Crystal & Symmetry & Case & Functional & Remark & Result & experiment \\
\hline
CMoSi & I4mm, tetragonal & +0.8% (001) biaxial strain & DFT-PBE & - & density of states within about 0.2 eV of the Fermi level 0.525 states/eV per atom; mean Fermi velocity 4.252 10⁵ m/s; energy relative to the unstrained cell 1.500 meV/atom; mean in-plane stress, positive in tension 2.275 GPa & - \\
Mo4SSeTe6 & - & two-dimensional (2D) nanosheet, +1.5% biaxial strain in its plane & DFT-PBEsol & - & density of states within about 0.2 eV of the Fermi level 0.315 states/eV per atom; energy relative to the unstrained cell 5.018 meV/atom; mean in-plane stress, positive in tension 3.032 N/m & - \\
HfK$_{2}$MoS$_{6}$ & P4/mmm, tetragonal & at 6 GPa & LAK & doubtful & density of states within about 0.2 eV of the Fermi level 0.372 states/eV per atom & - \\
LaPt2GeSn & Pmm2 & -1.5% uniaxial strain along [001] & DFT-PBEsol & - & density of states within about 0.2 eV of the Fermi level 0.579 states/eV per atom & - \\
NiPtSi$_{2}$ & Pmc2$_{1}$, orthorhombic & -2.4% (100) biaxial strain, out-of-plane dimension fixed & DFT-PBE & - & density of states within about 0.2 eV of the Fermi level 0.224 states/eV per atom; mean in-plane stress, positive in tension -10.26 GPa & - \\
fcc metallic lithium & - & - & DFT-PBEsol & - & density of states within about 0.2 eV of the Fermi level 0.497 states/eV per atom; mean Fermi velocity 7.924 10⁵ m/s; shear modulus (Hill average) 5.72 GPa; Young's modulus (Hill average) 15.08 GPa; elastic constant C11 16.33 GPa; elastic constant C12 12.73 GPa & Li (Im-3m): Young's modulus 10.7 GPa (298 K, Hill average of elastic constants measured by nanoindentation); Li (phase not stated): shear modulus 4.2 GPa (83 K, low reliability) \\
tetragonal Bi$_4$AlCdSr$_2$ & No. 119 & - & PBE+D4 & - & density of states within about 0.2 eV of the Fermi level 0.247 states/eV per atom & - \\
ordered ZrSe$_{1.5}$Te$_{0.5}$ & Cm, monoclinic & -1% (100) biaxial strain & DFT (LDA) & doubtful & density of states within about 0.2 eV of the Fermi level 0.173 states/eV per atom & - \\
IrO$_{4}$Ti & Cmmm, orthorhombic & applied [010]–[100] shear of +1.8% & LAK & - & density of states within about 0.2 eV of the Fermi level 0.386 states/eV per atom & - \\
CuGaP$_{2}$Sr & I-4m2, tetragonal & - & rev-vdW-DF2 & doubtful & density of states within about 0.2 eV of the Fermi level 0.051 states/eV per atom & - \\
Hf2Ta3C5 & R-3m & +2% biaxial strain in the (0001) plane & DFT-r2SCAN & - & density of states within about 0.2 eV of the Fermi level 0.258 states/eV per atom & - \\
hafnium mononitride (HfN) & Fm-3m, cubic & keeping the TiN lattice & DFT-PBE & - & density of states within about 0.2 eV of the Fermi level 0.251 states/eV per atom; mean Fermi velocity 12.51 10⁵ m/s; shear modulus (Hill average) 260.4 GPa; Young's modulus (Hill average) 680.6 GPa; elastic constant C11 1333 GPa; elastic constant C12 214.1 GPa & unstrained HfN (cubic, Fm-3m): shear modulus 202 GPa; unstrained HfN (rock salt, Fm-3m): Young's modulus 498 GPa (orientation average from single-crystal elastic constants) \\
Li$_{2}$O$_{3}$ & Pn-3m, cubic & keeping the Ag$_{2}$O$_{3}$ lattice & r2SCAN+D3(BJ) & doubtful & density of states within about 0.2 eV of the Fermi level 0.619 states/eV per atom & - \\
Ge$_{2}$MgMnN$_{4}$ & Cm, monoclinic & - & DFT-PBEsol & - & density of states within about 0.2 eV of the Fermi level 0.145 states/eV per atom; spin polarisation near the Fermi level 57.96 %; largest spin moment on one atom 4.097 μB & - \\
ordered Sn$_{0.375}$Si$_{0.125}$Ge$_{0.5}$ & P-43m, cubic & - & DFT-r2SCAN & - & density of states within about 0.2 eV of the Fermi level 0.014 states/eV per atom & - \\
CGePbSe & R3m, rhombohedral & - & rev-vdW-DF2 & - & density of states within about 0.2 eV of the Fermi level 0.364 states/eV per atom; mean Fermi velocity 7.626 10⁵ m/s & - \\